Calculated properties

[MACE-MPA-0 (machine-learned potential)] MgCu2GeTe4 in I-42m, no. 121, +4.5% biaxial (001) strain at constant perpendicular cell length (remark: without LO-TO splitting): ω_max(Γ) = 200 cm-1
[LDA] RbGeP in R3m: volume per atom = 26 A^3/atom
[HSE06] NaHHfF6 in P1, no. 1: computed minimum direct band gap = 9.355 eV, shear modulus (VRH average) = 8.49 GPa, Young's modulus E in the Hill approximation = 20.77 GPa, Poisson's ratio (Hill) = 0.223, isotropic aggregate V_P = 2.412 km s⁻¹, polycrystalline shear wave velocity = 1.440 km s⁻¹
[PBEsol+DMFT] TaTi2N3 in P63mc, no. 186, in the TaW2N3 lattice: largest long-lived d-shell local moment in the paramagnetic state = 0.207 μB, maximum short-time (τ = 0) d-shell moment = 1.404 μB, mass enhancement m*/m = 1.212
[PET-OMat-S+D3(BJ) (machine-learned potential)] LiZnN in F-43m, +0.5% uniaxial strain along [111]: volume per atom = 10 A^3/atom [expt.: unstrained LiZnN (F-43m): volume 9.67 Å³/atom (diffraction)]
[BEEF-vdW] CaAu2Sn2 in P21/m: volume per atom = 26 A^3/atom
[MACE-MPA-0 (machine-learned potential)] ordered Sc0.5Al0.5N in R3m, no. 160: E_form = -1.4 eV/atom
[PBEsol] TiTa3 in C2/m, no. 12: DOS within ~0.4 eV of E_F = 1.506 states/eV per atom, highest Gamma-point phonon wavenumber of the calculated cell = 222.7 cm-1
[r²SCAN+rVV10] ditantalum silicide in I4/mcm, no. 140: DOS within ~0.2 eV of E_F = 0.497 states/eV per atom
[r2SCAN] Nb2Rh4ZnHg in Cmmm: average distance between Hg and its 12 nearest neighbours = 2.815 Å
[PET-OMAD-S (machine-learned potential)] MgZn4Te2Se3 in Cm: volume per atom = 25 A^3/atom
[PBEsol] CaAg5Si in P4/mmm, no. 123, in the CaPd5Si lattice: ρ_ab (phonon-limited, 300 K) = 8.659 uOhm cm, 300 K lattice-scattering resistivity along c = 10.53 uOhm cm, EPC constant λ = 0.303, average distance an electron travels between collisions at 300 K = 12.47 nm